Simulation summary

Within DFT-LDA, Ta4W2TiAl [P4/mmm] (1 + 1 superlattice) is found to have a N(E) within ~0.4 eV of EF of 0.909 states/eV per atom. SrLi2O2 [I4_1/amd] was studied in DFT (PBEsol) (remark: doubtful), where its directionally averaged hole effective mass (harmonic mean) equals 1.659 m_e. Within DFT (PBEsol), MgHfZrPd [P4mm] is found to have a heat of formation of -0.41 eV per atom. Within SG4, β-mercuric sulfide is found to have a K0 of 59 GPa. Experimentally, HgS (α (cinnabar), P3121) has a bulk modulus of 19.4 GPa (298 K). Within DFT (PBEsol), Cr2B3 [Cmcm] is found to have a volume per atom of 7.7 Å^3/atom. As measured, Cr2B3 (Cmcm) has a volume of 8.10 Å³/atom (diffraction). Hf2Fe2Ir2AlGa [P-4m2] (superlattice, 1/1 stacking) was studied in hybrid DFT (HSE06), where its calculated bandgap equals 1.32 eV. MnCr [Pm-3m] (superlattice, 1/1 stacking) was studied in DFT-LDA, where its volume per atom equals 10.5 Å^3/atom. LaCoInGaBi [Pmm2] (superlattice, 2/2 stacking) was studied in hybrid DFT (HSE06), where its calculated bandgap equals 0.00 eV. SmScP2 [R-3m] was studied in DFT (PBEsol), where its volume per atom equals 20.7 Å^3/atom. Within DFT (PBEsol), MnFeNi4GaSi [P4/mmm] (superlattice, 1/1 stacking) is found to have a volume per atom of 11.2 Å^3/atom. AuO [C2/m] was studied in TASK, where its median optical excitation energy equals 2.405 eV. Within SevenNet-l3i5 (machine-learned potential), cubic perovskite lead metastannate is found to have a heat of formation of -1.35 eV per atom. Pd3CuAgSb [Pmma] (superlattice, 2/2 stacking) was studied in DFT (PBEsol), where its volume per atom equals 15.4 Å^3/atom. Within DFT (PBEsol), L12 Ni3Sn [Pm-3m] is found to have a heat of formation of -0.24 eV per atom. When Ni3Sn (P63/mmc) is measured, the formation enthalpy is -93.8 kJ/mol. Within DFT (r2SCAN), Mg2La3Ga [Cmmm] is found to have a heat of formation of -0.30 eV per atom. Sr2Ag2Pd2ZnGe3 [P2] (2 + 2 superlattice) was studied in PET-OMAD-S (machine-learned potential), where its Hill shear modulus equals 25.25 GPa, its isotropic Young's modulus in the Voigt–Reuss–Hill (VRH) scheme equals 68.19 GPa, its Poisson's ratio (Voigt–Reuss–Hill average) equals 0.350, its speed of sound (longitudinal, polycrystalline) equals 3.868 km s⁻¹, its transverse sound velocity vt of the polycrystalline aggregate equals 1.857 km s⁻¹ and its elastic Debye temperature θD equals 228.5 K. Within DFT (PBEsol), Co2HfSiGe [P4/mmm] (superlattice, 2/2 stacking) is found to have a heat of formation of -0.66 eV per atom. ZrPdPtGe2 [I-4m2] was studied in DFT-LDA, where its N(E) within ~0.4 eV of EF equals 0.581 states/eV per atom. Within DFT-LDA, Hf4C3S [Cmmm] is found to have a N(E) within ~0.4 eV of EF of 0.256 states/eV per atom. Within DFT (PBEsol), Mg4ZnHgAs4 [P3m1] (2 + 2 superlattice) is found to have an optical reflectivity at a wavelength of 589 nm of 45.48 %, a n at 589 nm of 4.598, an extinction coefficient at 589 nm of 1.547, a n at 193 nm of 0.861 and an extinction coefficient at 193 nm of 2.337. Fe2Co4ZnSi [P4/nmm] (superlattice, 2/2 stacking) was studied in PBEsol+DMFT, where its long-time d-shell moment in the paramagnet (maximum over sites) equals 2.507 Bohr magnetons and its max. d-shell μ_inst equals 2.721 Bohr magnetons. CoGe2 [I4/mcm] was studied in DFT (PBEsol), where its heat of formation equals -0.22 eV per atom. AuSn4Sb [R-3m] was studied in r2SCAN+D3(BJ)-ATM, where its heat of formation equals 0.06 eV per atom. HfZrAl [Amm2] (superlattice, 1/1 stacking) was studied in LDA+SOC, where its calculated bandgap equals 0.00 eV. Within DFT (r2SCAN), AuAlZn [P4/mmm] (superlattice, 4/4 stacking) is found to have a density ρ of 8.863 g cm⁻³, an average nearest-neighbor distance of 2.592 Å, a unit cell dimension a of 4.253 Å, a lattice constant c of 23.98 Å, an Al–neighbour distance averaged over the 4 closest atoms of 2.593 Å and a Zn–neighbour distance averaged over the 4 closest atoms of 2.610 Å. Within DFT (r2SCAN), Ta2MoWN2 [P2_1/m] (superlattice, 2/2 stacking) is found to have an average nearest-neighbor distance for molybdenum atoms of 2.189 Å and an average nearest-neighbor distance for tungsten atoms of 2.197 Å. VPt2Ga [P6_3/mmc] was studied in hybrid DFT (HSE06), where its calculated bandgap equals 0.00 eV. TaTiW2 [P4/mmm] (1 + 1 superlattice) was studied in EAM (force field), where its Hill shear modulus equals 100.8 GPa, its isotropic Young's modulus in the Voigt–Reuss–Hill (VRH) scheme equals 262.1 GPa, its Poisson's ratio (Voigt–Reuss–Hill average) equals 0.300, its speed of sound (longitudinal, polycrystalline) equals 4.876 km s⁻¹, its transverse sound velocity vt of the polycrystalline aggregate equals 2.606 km s⁻¹ and its elastic Debye temperature θD equals 339.1 K. Within DFT (PBEsol), In (indium) [R-3m] is found to have a density ρ of 7.329 g cm⁻³, an average nearest-neighbor distance of 3.159 Å, a unit cell dimension a of 3.528 Å, a lattice constant c of 7.243 Å and an In–neighbour distance averaged over the 6 closest atoms of 3.159 Å. As measured, In (A6, I4/mmm) has a density of 7.31 g/cm³ (298 K). ordered Fe3Si0.5Ge0.5 [P-4m2] (superlattice, 2/2 stacking) was studied in DFT (r2SCAN), where its heat of formation equals -0.14 eV per atom. Within DFT (PBEsol), La2Ir3NiAs4 [P-4m2] is found to have a volume per atom of 18.1 Å^3/atom. ordered Cd0.5Hg0.5Se [P-4m2] (superlattice, 2/2 stacking) was studied in DFT (PBEsol), where its Hill shear modulus equals 14.56 GPa, its isotropic Young's modulus in the Voigt–Reuss–Hill (VRH) scheme equals 39.95 GPa, its Poisson's ratio (Voigt–Reuss–Hill average) equals 0.372, its speed of sound (longitudinal, polycrystalline) equals 3.231 km s⁻¹, its transverse sound velocity vt of the polycrystalline aggregate equals 1.460 km s⁻¹ and its elastic Debye temperature θD equals 160.3 K.